Simulation summary

F6LiTe [Fm-3m] by SevenNet-0 (machine-learned potential) (remark: without LO-TO splitting) => highest Γ-point phonon frequency 527 cm^-1
spinel GeNi2O4, (001) in-plane biaxial strain of -2% by PBEsol0 (remark: without LO-TO splitting) => highest Γ-point phonon frequency 811 cm^-1
Nb3Sb [Pm-3n], at 2 GPa by r2SCAN (remark: without LO-TO splitting) => highest Γ-point phonon frequency 248 cm^-1; vs observed: Nb3Sb (Pm-3n) at ambient pressure: highest zone-centre phonon 257 cm⁻¹ (single crystal, 283 K, Raman scattering)
wurtzite BeS, (0001) in-plane biaxial strain of -1% by r2SCAN (remark: without LO-TO splitting) => highest Γ-point phonon frequency 613 cm^-1
Ag2I4InTl [P2/m] by r2SCAN (remark: without LO-TO splitting) => highest Γ-point phonon frequency 94 cm^-1
CaMgO6WY [Cm] by PBEsol (remark: without LO-TO splitting) => highest Γ-point phonon frequency 760 cm^-1
CuP3SbSn2Zn [P1] by PET-OMAD-S (machine-learned potential) (remark: without LO-TO splitting) => highest Γ-point phonon frequency 339 cm^-1
Cl2Rb [C2/m] by PBEsol (remark: without LO-TO splitting) => highest Γ-point phonon frequency 364 cm^-1